Computed values

rhombohedral RbYS2 (space group R-3m, rhombohedral), (0001) in-plane biaxial strain of -3%
functional: HSE06@PBE
calculated smallest direct gap: 3.786 eV

trigonal BAlN2 (space group P3m1, trigonal)
functional: HSE06@PBE
calculated smallest direct gap: 6.545 eV

rock-salt lithium chloride
functional: r²SCAN
calculated smallest direct gap: 7.222 eV
measured: band gap 9.5 eV (approximate, exciton absorption not clearly separated, optical absorption)

BN (space group F-43m), at 2 GPa
functional: PBE
calculated smallest direct gap: 8.825 eV
measured: BN (hexagonal (layered), P63/mmc): smallest direct gap 6.42 eV (film, 300 K, photocurrent excitation spectroscopy)

cubic boron monoarsenide, (001) in-plane biaxial strain of -3%
functional: PBE
calculated smallest direct gap: 3.085 eV
measured: unstrained BAs (zinc blende, F-43m): smallest direct gap 4.12 eV (300 K, spectroscopic ellipsometry)

tetragonal Ba2BeN2 (space group I4/mmm, tetragonal)
functional: PBEsol
calculated smallest direct gap: 0.778 eV

rhombohedral ScGaN2 (space group R-3m, rhombohedral), cell parameters taken from ScInN2
functional: r²SCAN
calculated smallest direct gap: 2.244 eV

zinc-blende ZnO, (111) in-plane biaxial strain of -3%
functional: PBE
calculated smallest direct gap: 0.703 eV
measured: unstrained ZnO (zinc blende, F-43m): band gap 3.27 eV

cubic Ga3AlP4 (space group P-43m, cubic)
functional: LDA
calculated smallest direct gap: 1.518 eV

cubic InB3N4 (space group P-43m, cubic), (001) in-plane biaxial strain of +0.75%
functional: GW (G0W0 from PBE)
calculated smallest direct gap: 4.421 eV

tetragonal Al3PSb2 (space group I-4m2, tetragonal)
functional: GW (G0W0 from PBE)
calculated smallest direct gap: 1.505 eV

antifluorite disodium sulfide, (001) in-plane biaxial strain of -2%
functional: HSE06@PBE
calculated smallest direct gap: 3.579 eV

rhombohedral ScAlN2 (space group R-3m, rhombohedral)
functional: PBE
calculated smallest direct gap: 2.578 eV

rhombohedral In2SeS (space group R3m, rhombohedral)
functional: HSE06@PBE
calculated smallest direct gap: 1.105 eV

rhombohedral GaAlN2 (space group R3m, rhombohedral), uniaxial strain ε = -0.5% along [1-100]
functional: HSE06@PBE
calculated smallest direct gap: 4.000 eV

fluorite cadmium(II) fluoride, [001] axis strained by -3%, remaining dimensions unchanged
functional: PBEsol
calculated smallest direct gap: 3.395 eV
measured: unstrained CdF2 (Fm-3m): smallest direct gap 8.4 eV